hybrid DFT (HSE06) gives cubic cadmium(II) sulfide [F-43m, no. 216] a theoretical bandgap of 2.13 eV. Experimentally, it has a band gap of 2.4 eV (zincblende, 300 K, direct).
DFT-PBEsol predicts that In4GaP4Sb [Imm2, no. 44] (remark: doubtful: the gap is so narrow that the bands may be crossed or inverted) has a theoretical bandgap of 0.04 eV.
HSE12s gives ScLu2AlO6 [C2/m, no. 12] a theoretical bandgap of 5.87 eV.
PBEsol+SOC gives TaCu3 [P4/mmm, no. 123] a theoretical bandgap of 0.00 eV.
optB88-vdW predicts that CuIr2 [P-3m1, no. 164] has a theoretical bandgap of 0.00 eV.
DFT (r2SCAN) predicts that CdHg2ZnTe3S [Pm, no. 6] has a theoretical bandgap of 0.00 eV.
hybrid DFT (HSE06) predicts that cadmium diarsenide [Pna21, no. 33] has a theoretical bandgap of 1.61 eV. In experiments on CdAs2 (tetragonal, I4122), the band gap is 1.0 eV.
rev-vdW-DF2 predicts that cubic strontium dichloride (-0.8% uniaxial deformation along [110]) has a theoretical bandgap of 5.00 eV. As measured, unstrained SrCl2 (Fm-3m) has a band gap of 7.5 eV (Cl K and L2).